Experimentally, SnTe (Fm-3m) has a volume of 31.55 Å³/atom (diffraction). Within r2SCAN, SnTe [I4/mmm] is found to have a volume per atom of 34.3 Å3/atom.